Simulation summary

| formula | symmetry | system | theory | remark | result | expt. |
|---|---|---|---|---|---|---|
| TaCo2Al | Fm-3m | V substituting for Ta, 1 in 8 | GGA-PBEsol | - | density of states within about 0.4 eV of the Fermi energy 0.576 states/eV per atom; spin polarization ratio near the Fermi energy 3.47 %; net spin magnetisation per cell 15.56 Bohr magnetons; maximum site-projected spin moment 0.983 Bohr magnetons | - |
| UAs | Fm-3m | - | LDA | - | density of states within about 0.4 eV of the Fermi energy 3.046 states/eV per atom; spin polarization ratio near the Fermi energy 69.27 %; maximum site-projected spin moment 1.746 Bohr magnetons | ordered moment = 2.2 μB (for U) |
| orthorhombic CHfNTi | Pmm2, #25 | - | HSE | - | density of states within about 0.4 eV of the Fermi energy 0.211 states/eV per atom | - |
| trigonal Ag7Cu2 | P-3m1, #164 | Pb(Ag) center (site 2 of 4), 1 in 28 | GGA-PBEsol | - | density of states within about 0.4 eV of the Fermi energy 0.293 states/eV per atom | - |
| hexagonal Sb2Ti6V | P-62m, #189 | Pb(Sb) center, 1 in 6 | r²SCAN+rVV10 | - | density of states within about 0.4 eV of the Fermi energy 0.952 states/eV per atom | - |
| monoclinic C2Mo3N2Ti5 | C2, #5 | neutral V(Mo) center (next to 1 C and 2 N), 36-atom cell | LDA | - | density of states within about 0.4 eV of the Fermi energy 0.634 states/eV per atom | - |
| monoclinic C3GeSi | Cm, #8 | neutral V(Ge) center (site 1 of 2), 50-atom cell | GGA-PBEsol | doubtful: it relaxed to a cell whose proportions differ from the given one's by over 8% | density of states within about 0.4 eV of the Fermi energy 0.129 states/eV per atom | - |
| Nb5B2As | Fmmm | neutral B interstitial, 32-atom cell | BEEF-vdW | - | density of states within about 0.4 eV of the Fermi energy 0.363 states/eV per atom | - |
| Sc2Ge | P4/nmm | Bi substituting for Ge, 1 in 8 | r²SCAN+SOC | - | density of states within about 0.4 eV of the Fermi energy 0.692 states/eV per atom | - |
| monoclinic S3Se5TaW3 | Pm, #6 | - | r²SCAN+D3(BJ) | - | density of states within about 0.4 eV of the Fermi energy 0.280 states/eV per atom | - |
| tetragonal BaCa4Zn | P4/mmm, #123 | - | r²SCAN | - | density of states within about 0.4 eV of the Fermi energy 1.077 states/eV per atom | - |
| Sc10Ga3Bi3 | P-62m | neutral Sc-on-Bi antisite, 32-atom cell | r²SCAN | - | density of states within about 0.4 eV of the Fermi energy 0.824 states/eV per atom | - |
| rhombohedral B4InN4P | R3m, #160 | - | r²SCAN+SOC | - | density of states within about 0.4 eV of the Fermi energy 0.124 states/eV per atom | - |
| tetragonal CoSiSr | P4/nmm, #129 | neutral V(Sr) center, 24-atom cell | r²SCAN+SOC | - | density of states within about 0.4 eV of the Fermi energy 0.581 states/eV per atom | - |
| ZrTiSe4 | P2/m | C substituting for Se (next to 1 Ti and 2 Zr), 1 in 16 | MS-B86bl | - | density of states within about 0.4 eV of the Fermi energy 0.321 states/eV per atom | - |
| AlB2-type molybdenum diboride | - | Lu(Mo) center, 25% Lu | optB88-vdW | - | density of states within about 0.4 eV of the Fermi energy 0.412 states/eV per atom | - |
| 1T-zirconium ditelluride | P-3m1, #164 | Ru(Zr) center, 1 in 9 | rVV10 | - | density of states within about 0.4 eV of the Fermi energy 0.397 states/eV per atom | - |
| tetragonal AlPd3Pt4 | I4/mmm, #139 | neutral V(Pd) center (next to 4 Al and 8 Pt), 32-atom cell | SG4 | - | density of states within about 0.4 eV of the Fermi energy 1.019 states/eV per atom | - |
| cubic B3Ba4N6Sr | Im-3m, #229 | Cs(Ba) center, 1 in 8 | HSEsol | - | density of states within about 0.4 eV of the Fermi energy 0.343 states/eV per atom | - |
| Sc4Te4Se | C2/m | I substituting for Te (5-fold site), 1 in 12 | HSE | - | density of states within about 0.4 eV of the Fermi energy 0.351 states/eV per atom | - |
| monoclinic Cu5Pd6V | C2/m, #12 | - | HSEsol | doubtful: it relaxed to a cell whose proportions differ from the given one's by over 8% | density of states within about 0.4 eV of the Fermi energy 0.358 states/eV per atom | - |
| triclinic Ba8IrO2 | P-1, #2 | neutral C(i) center, 33-atom cell | r²SCAN+SOC | - | density of states within about 0.4 eV of the Fermi energy 0.857 states/eV per atom | - |
| tetragonal CaLa4Te5 | I4/mmm, #139 | neutral V(La) center (site 1 of 2), 50-atom cell | LDA | - | density of states within about 0.4 eV of the Fermi energy 0.442 states/eV per atom | - |
| orthorhombic Ag14AuBi | Amm2, #38 | neutral Bi(Ag) center (site 5 of 7), 32-atom cell | HSE | - | density of states within about 0.4 eV of the Fermi energy 0.225 states/eV per atom | - |